Q: What does PW91 give for a (111) slab of fcc palladium (9.0 Å film)?
A: The work function is 5.40 eV.
When the (111) surface of Pd (Fm-3m) is measured, the work function is 5.55 eV ((111) face).

Task: estimate the PET-OMat-S (machine-learned potential) result for a neutral S self-interstitial in tetragonal ordered Cd0.5Zn0.5S (space group #115) (32-atom cell, from the pure elements).
Answer: ΔEf 1.59 eV

Q: What does revTPSS give for monoclinic HfGe2Si3N8 (space group #8)?
A: The me* is 0.29 m_e.

Task: estimate the HSE06 result for the (110) surface of rock-salt CaTe (space group Fm-3m) (20.0 Å film).
Answer: ionization potential (IP) 4.76 eV

Task: estimate the rSCAN result for a C atom occupying a Ge lattice site in triclinic GeSi5 (space group #2) (1 in 4).
Answer: calculated largest gap near EF 0.327 eV and calculated energy gap between occupied and unoccupied states 0.327 eV

Q: What does LAK give for rhombohedral Cd2AsI (space group #160)?
A: The calculated largest gap near EF is 0.571 eV and the calculated energy gap between occupied and unoccupied states is 0.307 eV.

Task: estimate the PBE result for a (11-20) slab of trigonal SnGeSi4 (space group #156) (8.1 Å film, hydrogen-capped).
Answer: ionization potential (IP) 4.69 eV

Task: estimate the GW (G₀W₀@PBE) result for trigonal ordered LiSe0.75S0.25 (space group #156).
Answer: calculated band gap 1.32 eV

Task: estimate the HSE06 result for a Ti atom occupying a Sc lattice site (4-fold site) in monoclinic scandium orthoaluminate (space group #8) (16.7% Ti).
Answer: calculated largest gap near EF 2.973 eV, calculated energy gap between occupied and unoccupied states 2.463 eV, net spin magnetisation per cell 1 μB and maximum spin magnetic moment on a single atom 0.747 μB

Task: estimate the PBE result for a Mg atom occupying a Cu lattice site in stannite-type CuZn2GaSe4 (1 in 4) (remark: doubtful: it includes the strain energy of another functional's geometry).
Answer: substitution energy -0.75 eV

Q: What does r²SCAN give for monoclinic Cu7Zn (space group #10)?
A: The near-Fermi-level density of states (DOS, window half-width ≈ 0.4 eV) is 0.293 states/eV per atom.

Q: What does revPBE+D3(BJ) give for monoclinic In2Ga2Al2SbAs5 (space group #5) (remark: doubtful: it includes the strain energy of another functional's geometry)?
A: The enthalpy of formation is -0.18 eV atom⁻¹.

Task: estimate the PBEsol result for a thin film exposing the (001) face of nickel monohydride (about 11 Å thick, with Co for the outermost Ni).
Answer: thickness excluding van der Waals radii 9.752 Å and distance from a substituted site to the nearest host atom in the film 1.765 Å

Q: What does MACE-MPA-0 (machine-learned potential) give for a (0001) slab of hexagonal LiZn3 (space group #194) (6.4 Å film)?
A: The surface energy γ is 0.72 J/m2.

Q: What does PBEsol give for a (100) slab of MnP-type platinum monogermanide (space group #62) (8.6 Å film)?
A: The average nearest-neighbor distance ⟨dNN⟩ is 2.475 Å, the film thickness t from the outermost nuclear positions is 7.701 Å and the shortest interatomic contact is 2.439 Å.

Task: estimate the PBE result for neutral antisite Sb on the Ga sublattice in cubic gallium(III) antimonide (32-atom cell, Ga-rich).
Answer: ΔEf 1.98 eV

Q: What does r²SCAN+rVV10 give for the (010) surface of marcasite-type FeP2 (space group Pnnm) (11.3 Å film) (remark: doubtful)?
A: The ionization potential (IP) is 5.50 eV.

Task: estimate the PBE result for LiAgTaNbO6 (space group R3) (remark: doubtful: it includes the strain energy of another functional's geometry).
Answer: enthalpy of formation -2.25 eV atom⁻¹

Task: estimate the PW91 result for cubic BaSrHfTiO6 (space group #216).
Answer: average volume per atom 13.6 Å³ per atom

Q: What does PBE give for the (11-20) surface of CaGaGeH (space group P3m1) (6.2 Å film)?
A: The film thickness t from the outermost nuclear positions is 5.953 Å and the shortest interatomic contact is 1.698 Å.

Q: What does PBE give for an Al atom occupying a Si lattice site (site 3 of 5) in monoclinic SnSi5C6 (space group #8) (1 in 10)?
A: The calculated largest gap near EF is 2.131 eV and the calculated energy gap between occupied and unoccupied states is 0.000 eV.

Task: estimate the LDA result for a (100) slab of tetragonal BaNi2PAs (space group #107) (4.0 Å film).
Answer: work function 4.55 eV

Task: estimate the LDA result for a (11-20) slab of rhombohedral InGa2Al2Sb5 (space group #160) (6.6 Å film) (remark: doubtful).
Answer: work function 4.87 eV

Task: estimate the r²SCAN+rVV10 result for the (100) surface of VNbO4 (space group Imm2) (4.0 Å film).
Answer: net spin moment 0.33 μB/atom